PBEsol predicts that Si [P-62m, no. 189] has a V/N of 14.1 A^3/atom. Experiment gives Si (Fd-3m) a volume of 20.02 Å³/atom (300 K, diffraction).
PBEsol predicts that MnSi2 [I4/mcm, no. 140] has a near-Fermi-level density of states (DOS, window half-width ≈ 0.2 eV) of 0.615 states/eV per atom.
BEEF-vdW gives Pt4Se3S5 [Pm] (remark: doubtful: it relaxed to a cell whose proportions differ from the given one's by over 8%) a ΔHf of -0.36 eV atom⁻¹.
HISS predicts that CaRu2SiGe [I4mm, no. 107] (constrained to the CaCo2SiGe lattice) has a computed VBM–CBM gap of 0.00 eV.